Computed values

Compound & Space group & Functional & Volume [Å³/atom] & expt. \\
\hline
C2CsMgNaO6 & #148 & HSE06+D3 & 13 & - \\
barium bismuth scandium oxide Ba2BiScO6 & #225 & r2SCAN & 15 & - \\
lanthanum rhodium sulfide LaRhS & #198 & PBE & 21 & - \\
orthorhombic PW & - & PBE & 15 & volume = 14.39 Å³/atom (diffraction) \\
ThCr2Si2-type As2BaRu2 & - & PBE & 22 & - \\
P3Rh4Te5 & #6 & r2SCAN & 20 & - \\
IInO5 & #15 & HSE06+D3 & 12 & - \\
zirconium platinum phosphide ZrPt2P2 & #164 & r2SCAN & 17 & - \\
indium zirconium fluoride InZrF7 & #102 & r2SCAN & 14 & - \\
Sc2CF2 & P-3m1 & r2SCAN & 13 & - \\
thallium cadmium bromide Tl2Cd3Br8 & #166 & r2SCAN+rVV10 & 33 & - \\
intermetallic Ba2EuAu2 & #164 & PBE & 42 & - \\
IrOsPSiTh & #129 & r2SCAN & 17 & - \\
RbMgP & P4/nmm & r2SCAN+rVV10 & 26 & - \\
Ag3Br3Cs2Te & #4 & r2SCAN+rVV10 & 32 & - \\
beryllium gallium aluminum iodide Be3Ga7AlI16 & #1 & r2SCAN+rVV10 & 35 & - \\